| Crystal | Symmetry | Functional | Result | experiment |
|---|---|---|---|---|
| hexagonal cadmium selenide | - | DFT (LDA) | Hill shear modulus 15.56 GPa; aggregate Young's modulus Y (VRH) 42.83 GPa; C11 79.43 GPa; C12 49.80 GPa; C13 42.58 GPa | shear modulus 15 GPa (polycrystal, 298 K), Young's modulus 42 GPa, C11 70.46 GPa (hexagonal, single crystal, 298 K), C12 45.16 GPa (hexagonal, single crystal, 298 K), C13 39.3 GPa (at room temperature, on a single crystal) |
| Sn8ZnFe | C222, no. 21 | PET-OMat-S (machine-learned potential) | Hill shear modulus 19.83 GPa; aggregate Young's modulus Y (VRH) 52.52 GPa | - |
| Ge3CO8 | C2, no. 5 | SevenNet-0+D3(BJ) (machine-learned potential) | Hill shear modulus 28.55 GPa; aggregate Young's modulus Y (VRH) 66.89 GPa | - |
| NbTaP2 | Imm2, no. 44 | PW91 | Hill shear modulus 111.1 GPa; aggregate Young's modulus Y (VRH) 280.4 GPa; νH 0.262; longitudinal sound velocity vl (polycrystalline) 6.297 km s⁻¹; shear sound speed (polycrystalline) 3.576 km s⁻¹; elastic Debye temperature θD 469.3 K | - |
| Ge7Sn | Pmn2_1, no. 31 | GFN1-xTB (tight binding) | Hill shear modulus 28.26 GPa; aggregate Young's modulus Y (VRH) 74.41 GPa; νH 0.317; theoretical Vickers hardness (Hv, empirical model) 4.267 GPa; longitudinal sound velocity vl (polycrystalline) 4.513 km s⁻¹; shear sound speed (polycrystalline) 2.338 km s⁻¹ | - |
| Sn7Si3 | Imm2 | PET-OMAD-S (machine-learned potential) | Hill shear modulus 16.40 GPa; aggregate Young's modulus Y (VRH) 45.08 GPa; νH 0.374; longitudinal sound velocity vl (polycrystalline) 3.580 km s⁻¹; shear sound speed (polycrystalline) 1.605 km s⁻¹; elastic Debye temperature θD 187.2 K | - |
| Si3C5 | P-43m, no. 215 | DFT-PBE | Hill shear modulus 216.7 GPa; aggregate Young's modulus Y (VRH) 498.9 GPa; C11 454.6 GPa; C12 129.9 GPa; C44 262.9 GPa | - |
| molybdenum (Mo) | - | SevenNet-0 (machine-learned potential) | Hill shear modulus 15.97 GPa; aggregate Young's modulus Y (VRH) 46.93 GPa; C11 321.0 GPa; C12 217.3 GPa; C44 5.19 GPa | shear modulus 126.9 GPa (polycrystal, 97.3% dense, ultrasonic interferometry with X-ray diffraction to 12 GPa), Young's modulus 324 GPa (bcc), C11 455 GPa (single crystal), C12 176 GPa (bcc, single crystal, 298 K), C44 110 GPa (bcc, single crystal, 298 K) |
| Nb4Ta2HfN7 | C2/m, no. 12 | SevenNet-0 (machine-learned potential) | Hill shear modulus 96.03 GPa; aggregate Young's modulus Y (VRH) 260.9 GPa; νH 0.359; longitudinal sound velocity vl (polycrystalline) 6.358 km s⁻¹; shear sound speed (polycrystalline) 2.985 km s⁻¹; elastic Debye temperature θD 448.2 K | - |
| In4PAs3 | R3m, no. 160 | PET-OMAD-S (machine-learned potential) | Hill shear modulus 26.68 GPa; aggregate Young's modulus Y (VRH) 68.95 GPa; C11 97.25 GPa; C12 37.14 GPa; C13 31.09 GPa; C33 104.2 GPa | - |
| alpha-cesium lead iodide | - | DFT-r2SCAN | Hill shear modulus 7.84 GPa; aggregate Young's modulus Y (VRH) 20.35 GPa; C11 40.52 GPa; C12 4.88 GPa; C44 4.19 GPa | - |
| magnesium tin nitride (MgSnN2) | R-3m, no. 166 | WC | Hill shear modulus 122.0 GPa; aggregate Young's modulus Y (VRH) 291.2 GPa; C11 374.2 GPa; C12 83.91 GPa; C13 48.60 GPa | - |
| SnIn7Ag4 | P-43m, no. 215 | MACE-MPA-0 (machine-learned potential) | Hill shear modulus 12.35 GPa; aggregate Young's modulus Y (VRH) 33.82 GPa; C11 60.10 GPa; C12 34.86 GPa; C44 12.17 GPa | - |
| HInO2 | Pmn21 | PET-OMAD-S (machine-learned potential) | Hill shear modulus 67.11 GPa; aggregate Young's modulus Y (VRH) 171.8 GPa; νH 0.280; longitudinal sound velocity vl (polycrystalline) 5.962 km s⁻¹; shear sound speed (polycrystalline) 3.297 km s⁻¹; elastic Debye temperature θD 508.6 K | - |
| Al4PAs3 | Pmm2, no. 25 | GFN1-xTB (tight binding) | Hill shear modulus 30.50 GPa; aggregate Young's modulus Y (VRH) 79.71 GPa; νH 0.307; theoretical Vickers hardness (Hv, empirical model) 4.606 GPa; longitudinal sound velocity vl (polycrystalline) 5.586 km s⁻¹; shear sound speed (polycrystalline) 2.950 km s⁻¹ | - |
| InZnPt6 | P4/mmm, no. 123 | MACE-MPA-0 (machine-learned potential) | Hill shear modulus 57.43 GPa; aggregate Young's modulus Y (VRH) 156.5 GPa; C11 278.9 GPa; C12 126.6 GPa; C13 166.1 GPa; C33 235.3 GPa | - |